{"formula": "IrWO5", "sg": "Amm2", "case": "-1.6% biaxial strain in the (001) plane", "xc": "MACE-MPA-0 (machine-learned potential)", "average volume per atom [Å3/atom]": 13}
{"formula": "orthorhombic SnSi3O8", "sg": "Cmmm", "case": "+2.4% uniaxial deformation along [100]", "xc": "PET-MAD-S 1.6 (machine-learned potential)", "average volume per atom [Å3/atom]": 9}
{"formula": "rhombohedral ZnPbSeTe", "sg": "R3m", "xc": "MACE-MPA-0 (machine-learned potential)", "average volume per atom [Å3/atom]": 31}
{"formula": "hexagonal lithium cobalt phosphide LiCo6P4", "sg": "P-6m2", "case": "biaxial ε∥ = -2%, (11-20) plane", "xc": "PET-OMAD-S (machine-learned potential)", "average volume per atom [Å3/atom]": 11}
{"formula": "tetragonal scandium iridium silicide ScIrSi3", "sg": "I4mm", "case": "+1.5% uniaxial deformation along [110]", "xc": "GGA-PBEsol", "average volume per atom [Å3/atom]": 16}
{"formula": "trigonal SnZrS2Se2", "sg": "P3m1", "xc": "DFT-LDA", "average volume per atom [Å3/atom]": 23}
{"formula": "monoclinic iridium platinum ruthenium silicide Ir2PtRuSi4", "sg": "Pm", "xc": "MACE-MPA-0 (machine-learned potential)", "average volume per atom [Å3/atom]": 15}
{"formula": "hcp Mg", "sg": "P63/mmc", "xc": "EAM (force field)", "average volume per atom [Å3/atom]": 23, "experiment": "volume 23.79 Å³/atom (diffraction)"}
{"formula": "rhombohedral Al2SeS", "sg": "R3m", "case": "R3m site ordering, fraction of unlike pairs = 33%", "xc": "PET-OMAD-S+D3(BJ) (machine-learned potential)", "average volume per atom [Å3/atom]": 22}
{"formula": "CO2", "sg": "P3121", "xc": "CHGNet 0.3.0 (machine-learned potential)", "average volume per atom [Å3/atom]": 7, "experiment": "CO2 (Pa-3): volume 14.82 Å³/atom (150 K, diffraction)"}
{"formula": "ω-Ta", "xc": "PET-MAD-S 1.6 (machine-learned potential)", "average volume per atom [Å3/atom]": 18, "experiment": "Ta (P-421m): volume 18.44 Å³/atom (295 K, diffraction)"}
{"formula": "trigonal VSSe", "sg": "P3m1", "case": "biaxial ε∥ = +2%, (0001) plane", "xc": "PBE+D3(BJ)", "average volume per atom [Å3/atom]": 18}
{"formula": "Li2PbSiO4", "sg": "P3121", "xc": "GGA-PBEsol", "average volume per atom [Å3/atom]": 12}
{"formula": "cubic Rb2S", "xc": "GGA-PBE", "average volume per atom [Å3/atom]": 40, "experiment": "volume 37.31 Å³/atom (diffraction)"}
{"formula": "rhombohedral TiBaO3", "xc": "PET-OMat-S (machine-learned potential)", "average volume per atom [Å3/atom]": 14, "experiment": "volume 12.84 Å³/atom (diffraction)"}
{"formula": "fluorite-type BaBr2", "sg": "Fm-3m", "xc": "GGA-PBE", "average volume per atom [Å3/atom]": 39, "experiment": "BaBr2 (Pnma): volume 33.90 Å³/atom (diffraction)"}
{"formula": "orthorhombic cesium telluride Cs2Te3", "sg": "Cmc2_1", "xc": "r²SCAN", "average volume per atom [Å3/atom]": 47}
{"formula": "trigonal Cd4SSeTe2", "sg": "P3m1", "case": "biaxial ε∥ = -0.75%, (0001) plane", "xc": "GGA-PBE", "average volume per atom [Å3/atom]": 31}
{"formula": "hexagonal Rh-Co compound RhCo3", "sg": "P-6m2", "xc": "GGA-PBEsol", "average volume per atom [Å3/atom]": 11}
{"formula": "triclinic In3As2Sb", "sg": "P1", "case": "biaxial ε∥ = +0.75%, (010) plane", "xc": "DFT-LDA", "average volume per atom [Å3/atom]": 30}
{"formula": "ideal β-cristobalite SiO2", "case": "under an applied pressure of 3 GPa", "xc": "rev-vdW-DF2", "average volume per atom [Å3/atom]": 17, "experiment": "SiO2 (Fd-3m) at ambient pressure: volume 15.04 Å³/atom (diffraction)"}
{"formula": "tetragonal Fe-Pt-Ni compound Fe3PtNi4", "sg": "P4/mmm", "case": "-0.5% uniaxial deformation along [001]", "xc": "EAM (force field)", "average volume per atom [Å3/atom]": 11}
{"formula": "trigonal Ni3Pt2Ge2Si3", "sg": "P3m1", "case": "under an applied pressure of 12 GPa", "xc": "r²SCAN", "average volume per atom [Å3/atom]": 14}
{"formula": "rhombohedral Sn2AsI", "sg": "R-3m", "case": "under an applied pressure of 6 GPa", "xc": "DFT-LDA", "average volume per atom [Å3/atom]": 26}
{"formula": "Ga7AlN8", "sg": "Cm", "xc": "MACE-MPA-0+D3(BJ) (machine-learned potential)", "average volume per atom [Å3/atom]": 11}
{"formula": "hexagonal niobium molybdenum sulfide NbMoS4", "sg": "P-6m2", "case": "+1% uniaxial deformation along [1-100]", "xc": "GFN1-xTB (tight binding)", "average volume per atom [Å3/atom]": 17}
{"formula": "orthorhombic tantalum niobium nitride TaNb2N3", "sg": "Pmn2_1", "case": "biaxial ε∥ = +0.8%, (001) plane", "xc": "GGA-PBE", "average volume per atom [Å3/atom]": 11}
{"formula": "monoclinic TaY2PO8", "sg": "Cm", "xc": "MACE-MPA-0 (machine-learned potential)", "average volume per atom [Å3/atom]": 12}
{"formula": "monoclinic Hf4Sc2LiNaO12", "sg": "Pm", "xc": "r²SCAN", "average volume per atom [Å3/atom]": 12}
{"formula": "tetragonal hafnium molybdenum selenide HfMoSe4", "sg": "P4/mmm", "xc": "GGA-PBE", "average volume per atom [Å3/atom]": 22}
{"formula": "rhombohedral Ga7N2P5", "sg": "R3m", "case": "biaxial ε∥ = +0.5%, (0001) plane", "xc": "PET-OMat-S (machine-learned potential)", "average volume per atom [Å3/atom]": 18}
{"formula": "orthorhombic Pd-Au-Cu compound Pd3AuCu4", "sg": "Pmm2", "case": "-2% uniaxial deformation along [001]", "xc": "PET-OMat-S (machine-learned potential)", "average volume per atom [Å3/atom]": 14}